When Al3 La1 Ni1 (space group I4mm) is calculated with r2SCAN+rVV10, the atomic volume is 19.1 Å3/atom. When Pb3W2N6 (space group I4/mmm) is calculated with r²SCAN, the lowest ω_opt(Γ) (< 0 if imaginary) is -92.10 cm^-1. We ran r²SCAN on C4 Hf1 Si1 Ti2 (space group P3m1) (remark: doubtful) and found that its mean high-frequency relative permittivity is 14.18 and its directionally averaged long-wavelength refractive index is 3.766. We ran MACE-MPA-0 (machine-learned potential) on La1 Na2 S3 Sc1 Se1 (space group Pm) and found that its GH is 23.34 GPa, its aggregate Young's modulus Y (VRH) is 58.57 GPa, its polycrystalline Poisson's ratio ν (Hill average) is 0.255, its vL (polycrystal) is 4.505 km s⁻¹, its polycrystalline transverse sound velocity is 2.585 km s⁻¹ and its Debye temperature derived from elastic moduli is 296.1 K. We ran r²SCAN on Ir1 Mg1 Ti1 Tl1 (space group F-43m) and found that its calculated smallest direct gap is 1.095 eV. We ran r²SCAN on Bi1 In1 S3 (space group Pnma) and found that its highest phonon frequency at q = 0 for the cell used in the calculation is 317.7 cm^-1. We ran HSE on Ca6 O8 Sn1 (space group Fm-3m) and found that its calculated smallest direct gap is 4.907 eV. When Ge1 Si9 Sn2 (space group P3m1) is calculated with GGA-PBEsol, the Debye temperature derived from elastic moduli is 413.5 K. We ran GGA-PBEsol on Cd4 Mg2 S1 Se4 Te1 (space group C2/m) (-0.75% biaxial strain in the (001) plane) and found that its atomic volume is 21.9 Å3/atom. When Ca5B3O9F (space group Cm) (-0.75% uniaxial strain along [010]) is calculated with GGA-PBEsol, the E_strained − E_unstrained is 0.274 meV/atom and the uniaxial normal stress (compression negative) is -0.939 GPa. When rhombohedral WS2 (+2.4% uniaxial strain along [1-100]) is calculated with rev-vdW-DF2, the atomic volume is 18.2 Å3/atom. Experimentally, unstrained WS2 (R3m) has a volume of 17.74 Å³/atom (diffraction). We ran HSE on Au5 In1 (space group C2/m) and found that its lowest ω_opt(Γ) (< 0 if imaginary) is 39.88 cm^-1.